Calculated properties

We ran r²SCAN+rVV10 and r²SCAN on MgHg3Te4 (space group I-42m) and found that its C11 is 51.7 GPa, its C12 is 37.2 GPa, its C13 is 37.0 GPa, its C33 is 51.9 GPa, its C44 is 19.0 GPa and its C66 is 19.1 GPa.

We ran r²SCAN+rVV10 and r²SCAN on CdZnTeSe (space group R3m) and found that its C11 is 74.8 GPa, its C12 is 34.6 GPa, its C13 is 35.3 GPa, its C33 is 95.8 GPa, its C44 is 16.1 GPa and its C14 is -6.8 GPa.

When chalcopyrite-ordered GaSb0.5As0.5 is calculated with r²SCAN+rVV10 and r²SCAN, the C11 is 103 GPa, the C12 is 45.4 GPa, the C13 is 45.8 GPa, the C33 is 102 GPa, the C44 is 51.8 GPa and the C66 is 51.3 GPa.

We ran r²SCAN+rVV10 and r²SCAN on ordered Mg0.5Cd0.5Te (space group Cm) and found that its C11 is 65.0 GPa, its C12 is 26.7 GPa, its C13 is 30.2 GPa, its C22 is 62.6 GPa, its C23 is 33.4 GPa and its C33 is 57.2 GPa.

We ran r²SCAN+rVV10 and r²SCAN on ordered Bi2Te1.5Se1.5 (space group Cm) and found that its C44 is 30.4 GPa, its C55 is 19.0 GPa, its C66 is 15.2 GPa, its C15 is -2.4 GPa, its C25 is 8.4 GPa and its C35 is -11.1 GPa.

We ran r2SCAN on CaLaGa3S7 (space group P21) and found that its C46 is 3.4 GPa.

We ran r2SCAN on BaCaAl4O8 (space group Imm2) and found that its C44 is 58.2 GPa, its C55 is 55.3 GPa and its C66 is 42.7 GPa.

We ran r2SCAN on AgZn2BO4 (space group I-42m) and found that its C11 is 248 GPa, its C12 is 160 GPa, its C13 is 142 GPa, its C33 is 165 GPa, its C44 is 59.2 GPa and its C66 is 67.5 GPa.

When ZnBeO2 (space group I-42d) is calculated with r2SCAN, the C11 is 279 GPa, the C12 is 150 GPa, the C13 is 148 GPa, the C33 is 216 GPa, the C44 is 127 GPa and the C66 is 119 GPa.

When BaSrPdO3 (space group Imm2) is calculated with r2SCAN, the C11 is 139 GPa, the C12 is 53.4 GPa, the C13 is 60.1 GPa, the C22 is 253 GPa, the C23 is 55.2 GPa and the C33 is 220 GPa.

We ran r2SCAN on K5ThF9 (space group Cmc21) and found that its C44 is 14.0 GPa, its C55 is 14.8 GPa and its C66 is 19.7 GPa.

When Al5As3S3 (space group Pmm2) is calculated with r2SCAN, the C44 is 28.8 GPa, the C55 is 43.1 GPa and the C66 is 15.2 GPa.

When BaSO3 (space group Pm) is calculated with r2SCAN, the C44 is 21.0 GPa, the C55 is 3.8 GPa, the C66 is 31.4 GPa, the C15 is 1.3 GPa, the C25 is 2.6 GPa and the C35 is 4.8 GPa.

We ran r²SCAN+rVV10 and r²SCAN on PtP2S6 (space group C2) and found that its C46 is -0.8 GPa.

When YNbRh2Bi2 (space group Pmn21) is calculated with r2SCAN, the C11 is 188 GPa, the C12 is 84.9 GPa, the C13 is 80.6 GPa, the C22 is 179 GPa, the C23 is 79.6 GPa and the C33 is 196 GPa.

When CaMg3Si4O12 (space group C2) is calculated with r2SCAN, the C46 is 10.7 GPa.

We ran r²SCAN+U and HSE06 on Ca6Ni5O15 (space group P21) and found that its C44 is 46.2 GPa, its C55 is 84.6 GPa, its C66 is 61.2 GPa, its C15 is -12.3 GPa, its C25 is -0.3 GPa and its C35 is -26.8 GPa.

When Mg2VN3 (space group Cmc21) is calculated with r2SCAN, the C44 is 79.4 GPa, the C55 is 79.5 GPa and the C66 is 57.5 GPa.

When BaSb (space group P-6m2) is calculated with r²SCAN+rVV10 and r²SCAN, the C11 is 55.6 GPa, the C12 is 31.6 GPa, the C13 is 13.1 GPa, the C33 is 43.8 GPa and the C44 is 18.8 GPa.

We ran r²SCAN+rVV10 and r²SCAN on Ba2GeTe4 (space group Ama2) and found that its C44 is 12.5 GPa, its C55 is 12.0 GPa and its C66 is 11.4 GPa.

We ran r²SCAN+rVV10 and r²SCAN on Cs2Se3 (space group Cmc21) and found that its C11 is 22.8 GPa, its C12 is 13.7 GPa, its C13 is 8.3 GPa, its C22 is 25.7 GPa, its C23 is 10.0 GPa and its C33 is 20.9 GPa.

We ran r²SCAN+rVV10 and r²SCAN on CH3NH3AsO2·H2O (space group P21) and found that its C44 is 8.2 GPa, its C55 is 8.1 GPa, its C66 is 17.6 GPa, its C15 is 1.7 GPa, its C25 is 0.6 GPa and its C35 is -1.0 GPa.

When AuAl5S8 (space group F-43m) is calculated with r2SCAN, the C11 is 126 GPa, the C12 is 82.2 GPa and the C44 is 54.4 GPa.

When MnInAlF6 (space group P312) is calculated with r²SCAN+U and HSE06, the C11 is 79.9 GPa, the C12 is 53.8 GPa, the C13 is 25.3 GPa, the C33 is 39.3 GPa, the C44 is 9.8 GPa and the C15 is 3.8 GPa.

When Fe2O3 (space group Pna21) is calculated with r²SCAN+U and HSE06, the C44 is 67.4 GPa, the C55 is 50.9 GPa and the C66 is 81.4 GPa.

We ran r2SCAN on Y2Ag2Se3S (space group Cm) and found that its C11 is 117 GPa, its C12 is 29.8 GPa, its C13 is 43.2 GPa, its C22 is 115 GPa, its C23 is 47.2 GPa and its C33 is 86.6 GPa.

We ran r²SCAN+rVV10 and r²SCAN on hexagonal BaCl2 and found that its C11 is 63.5 GPa, its C12 is 31.9 GPa, its C13 is 27.8 GPa, its C33 is 56.4 GPa and its C44 is 19.6 GPa.

When ZnP2 (P43212) is measured, the C11 is 102.1 GPa (single crystal, ultrasonic velocities), the C12 is 30.76 GPa (single crystal, ultrasonic velocities), the C33 is 115.7 GPa (by ultrasound, on a single crystal), the C44 is 42.85 GPa (single crystal, ultrasonic velocities) and the C66 is 52.08 GPa (single crystal, ultrasonic velocities). We ran r2SCAN on tetragonal ZnP2 and found that its C11 is 126 GPa, its C12 is 56.4 GPa, its C13 is 49.3 GPa, its C33 is 135 GPa, its C44 is 49.0 GPa and its C66 is 67.0 GPa.

We ran r²SCAN+rVV10 and r²SCAN on ZrTiS6 (space group Pm) and found that its C44 is 20.3 GPa, its C55 is 10.1 GPa, its C66 is 32.9 GPa, its C15 is -0.2 GPa, its C25 is 0.6 GPa and its C35 is 1.7 GPa.

We ran r²SCAN+rVV10 and r²SCAN on CuH10C10P2O2I (space group C2) and found that its C11 is 19.4 GPa, its C12 is 10.4 GPa, its C13 is 9.5 GPa, its C22 is 16.4 GPa, its C23 is 9.6 GPa and its C33 is 19.5 GPa.

When Ba2Cu2SeSF2 (space group P4mm) is calculated with r2SCAN, the C11 is 112 GPa, the C12 is 32.3 GPa, the C13 is 49.3 GPa, the C33 is 85.1 GPa, the C44 is 31.2 GPa and the C66 is 20.5 GPa.

When Ba2WO3F4 (space group Cc) is calculated with r2SCAN, the C44 is 29.3 GPa, the C55 is 37.5 GPa, the C66 is 33.4 GPa, the C15 is -17.3 GPa, the C25 is 2.7 GPa and the C35 is -14.9 GPa.